First-principles data

According to HSE06 hybrid DFT, TiSiO4 in Cmmm has a calculated band gap Eg of 2.67 eV.

According to HSE06@PBE, a two-dimensional crystal of 2H beta-gallium(II) selenide (2 monolayers) has a calculated band gap Eg of 2.24 eV. Measurements on GaSe (P63/mmc) find a band gap of 3.0 eV (film, doped, 2 layers, 77 K, scanning tunnelling spectroscopy).

According to DFT (PBEsol), the (010) facet of TiO2 (titania) in Pnma, No. 62 (3.8 Å slab) has a calculated band gap Eg of 3.49 eV. When bulk TiO2 (phase not stated) is measured, the band gap is 3.0 eV (bulk).

At the rev-vdW-DF2 level, a two-dimensional crystal of Hf3Se8Zr in P2/m, No. 10 (2 monolayers) shows a calculated band gap Eg of 0.45 eV.

According to vdW-DF-C09, the As4HfZr (100) surface in Pmn21, No. 31 (5.5 Å slab) has a calculated band gap Eg of 0.00 eV.

At the DFT (PBEsol) level, the Al2AsN (010) surface in Cm, No. 8 (8.9 Å slab) shows a calculated band gap Eg of 0.54 eV.

At the DFT (PBE) level, a two-dimensional crystal of SiP (silicon phosphide) shows a calculated band gap Eg of 1.90 eV.

According to DFT (PBEsol), a (110) thin film of SiS2 (silicon disulfide) (film thickness ~14 Å) has a calculated band gap Eg of 2.43 eV.

According to HSE06@PBE, rock-salt yttrium mononitride has a calculated band gap Eg of 1.22 eV. In the lab, it shows a band gap of 1.5 eV.

According to PW91, a sheet of ZrSnS4 in P2/m (4 layers) has a calculated band gap Eg of 0.00 eV.

At the DFT (PBEsol) level, AlAs2Ga2P in I-4m2, No. 119 shows a calculated band gap Eg of 1.27 eV.

At the DFT (PBEsol) level, the Cd3SSe2 (11-20) surface in P-3m1, No. 164 (7.9 Å slab) shows a calculated band gap Eg of 0.58 eV.

According to optB88-vdW, GaSc3N4 in Pm has a calculated band gap Eg of 1.20 eV.

According to HSE06@PBE, a two-dimensional crystal of Sb2Se3 (antimony(III) selenide) in Pnma, No. 62 (2 monolayers) has a calculated band gap Eg of 1.20 eV. As measured, bulk Sb2Se3 (orthorhombic, Pnma) has a band gap of 1.2 eV (0 K, approximate).

According to rVV10, a two-dimensional crystal of Ge2MoO6Si has a calculated band gap Eg of 0.00 eV.

According to HSEsol, the OsSbSe (001) surface in P21/c, No. 14 (11.8 Å slab) has a calculated band gap Eg of 0.00 eV.

At the LAK level, AgLi in I41/amd, No. 141 shows a calculated band gap Eg of 0.00 eV.

According to PBE+D3(BJ), the NiAs-type CuSn (10-10) surface in P63/mmc, No. 194 (10.6 Å slab) has a calculated band gap Eg of 0.00 eV.

At the DFT-LDA level, C4NbSi3 in P3m1, No. 156 shows a calculated band gap Eg of 0.00 eV.

According to DFT (PBE), MoGeO4 in Cmmm (remark: not the ground state) has a calculated band gap Eg of 0.00 eV.

According to PBE0@PBE, a sheet of Cd4IBr5Cl2 has a calculated band gap Eg of 4.83 eV.

At the PBE0@PBE level, the CdMgTe2 (110) surface in I-42d, No. 122 (4.6 Å slab) shows a calculated band gap Eg of 3.83 eV.

According to SCAN, a (10-10) thin film of CV2 (film thickness ~10 Å) has a calculated band gap Eg of 0.00 eV.

At the WC level, the AlIn2Sb3 (100) surface in I-4m2, No. 119 (9.1 Å slab) shows a calculated band gap Eg of 0.73 eV.